DFT (r2SCAN) run on Ir₃In₇ (space group Im3̄m) finished: plasma energy ħω_p = 2.89 eV, rms band velocity at the Fermi level = 4.21 ×10⁵ m/s, electrical resistivity times electron MFP = 26.1 ×10⁻¹⁶ Ω m²
r2SCAN+rVV10 run on LiBrO₄·3H₂O (space group P6₃mc) finished: average volume per atom = 9.1 Å3/atom [experimental value: volume = 9.84 Å³/atom (296 K, diffraction)]
DFT (r2SCAN) run on LaAg₂Zn (space group Cmcm) finished: theoretical E_gap = 0.00 eV
DFT (r2SCAN) run on TiCoPdGa (space group F4̄3m) finished: mean Co spin magnetic moment including the spin polarization it induces = 1.85 μB
DFT (r2SCAN) run on VCoNi (space group Cmcm) finished: C_abs/V of a small sphere in water (400–700 nm) = 7.9 μm²/μm³, C_abs/V of a small sphere in water (700–1350 nm) = 2.7 μm²/μm³
DFT (r2SCAN) run on Ca₂Pd₃ZnGe₄ (space group P4̄m2) finished: theoretical E_gap = 0.00 eV
DFT (r2SCAN) run on Sr₆Au₂In (space group Immm) finished: E_form = -0.52 eV atom⁻¹
DFT (r2SCAN) run on LaPt₂Si₂ (space group P2₁/c) finished: E_form = -1.19 eV atom⁻¹
r2SCAN+rVV10 run on Ba₂CaAg₃Bi₄ (space group P4̄m2) finished: compression modulus = 46 GPa
r2SCAN+rVV10 run on Cs₂Pb₂O₃ (space group I2₁3) finished: energy spacing of the two uppermost valence bands = 1.00 eV
DFT (r2SCAN) run on SrAgAuZn₂ (space group Imm2) finished: density of states at the Fermi energy = 0.35 per eV per atom
r2SCAN+rVV10 run on strontium triarsenide (SrAs₃) (space group C2/m) finished: convex hull distance ΔE_hull = 19 meV per atom, cohesive energy = 3.51 eV atom⁻¹, ρ = 5.13 g/cm³
hybrid DFT (HSE06) run on CaBr2·6H2O (space group P321) finished: theoretical E_g^dir = 5.37 eV, theoretical E_g (with SOC) = 5.33 eV
r2SCAN+rVV10 shifted to the HSE06 gap run on CsPaH₂Cl₈ (space group P1̄) finished: n (λ = 589 nm, E at 25° to a) = 1.76, refractive index at 589 nm for light polarized at 23° to b = 1.77, refractive index at 589 nm at 29° to the c axis = 1.81
DFT (r2SCAN) run on CdZnS₂ (space group Cm) finished: bulk/shear modulus ratio = 2.80, longitudinal sound velocity = 4.74 km/s, transverse wave speed c_T = 2.33 km/s, v_m = 2.62 km/s, characteristic Debye temperature Θ = 277 K, minimum phonon thermal conductivity = 0.66 W/(m·K)
r2SCAN+rVV10 run on K₂BeTe₂ (space group Ibam) finished: bulk/shear modulus ratio = 2.08, longitudinal sound velocity = 3.24 km/s, transverse wave speed c_T = 1.75 km/s, v_m = 1.95 km/s, characteristic Debye temperature Θ = 183 K, minimum phonon thermal conductivity = 0.37 W/(m·K)